| crystal | space group | theory | remark | result | observed |
|---|---|---|---|---|---|
| Sr5Ti2N6 | C2/c | HSE06 | - | calculated band gap E_g 2.7 eV | - |
| CsErZnTe3(0 1 1) | #63 | r²SCAN+rVV10 | - | surface energy σ 0.4 J/m2 | - |
| Mg5Ag | #38 | r²SCAN | - | ρ 3.07 g/cm^3; energy relative to competing phases 41 meV per atom; cohesion energy 1.96 eV per atom; DOS at the Fermi level 0.27 per eV per atom | - |
| YZnAsO | #129 | r²SCAN | - | incompressibility 83 GPa | - |
| Ag2AlBS4 | #82 | HSE06 | - | calculated band gap E_g 3.3 eV | - |
| ScAlO3 perovskite | - | PBE0 | - | atomic volume 9 A^3/atom | volume = 9.30 Å³/atom (283 K, diffraction) |
| Dy2O3 | #164 | PBE0, of the electrons alone, at long wavelengths | - | refractive index anisotropy (Δn) 0.042; n 1.986 | Dy2O3 (cubic, Ia-3): refractive index = 1.9757 (single crystal, at 589 nm, 298 K) |
| half-Heusler YPtSb | - | HSE06 | - | κ_L along a at 300 K (HSE06, BTE) 5.11 W/mK; κ_ph,b (300 K, HSE06 BTE) 5.11 W/mK; lattice part of the thermal conductivity parallel to c at 300 K (Boltzmann transport theory, HSE06 hybrid DFT) 5.11 W/mK; phonon mean-free-path at a normalised accumulated thermal conductivity of 0.5 at 300 K (Peierls–Boltzmann equation, HSE06) 37.9 nm; direction-averaged LTC in the isotopically pure limit at 300 K (phonon BTE at the HSE06 level) 5.14 W/mK; proportion of heat-carrying phonon scattering due to 4-phonon interactions at 300 K (Peierls-Boltzmann equation, HSE06 hybrid functional) 6.2 % | - |
| Na2SO3 | #147 | HSE06 | - | ΔE_f -1.7 eV per atom | formation enthalpy = -1100.8 kJ/mol, or -1.9015 eV/atom (298 K) |
| Mn2CrO6 | #162 | r²SCAN | the magnetic order is undecided | net magnetization 0.0 μB per atom | - |
| MgCdSe2 | #115 | r²SCAN | - | phonon thermal conductivity κ_ph in the direction where it is highest, from the Boltzmann equation with r2SCAN at 300 K 8.04 W/mK; r2SCAN isotope effect P = (κ_pure − κ_nat)/κ_nat on the lattice thermal conductivity at 300 K 3.59 % | - |
| Ni2SiO4 | Fd-3m | HSE06 | - | phonon mean-free-path at a normalised accumulated thermal conductivity of 0.5 at 300 K (Peierls–Boltzmann equation, HSE06) 115.9 nm; proportion of heat-carrying phonon scattering due to 4-phonon interactions at 300 K (Peierls-Boltzmann equation, HSE06 hybrid functional) 3.5 %; HSE06 gain in phonon thermal conductivity at 300 K on removing isotope scattering 2.45 % | - |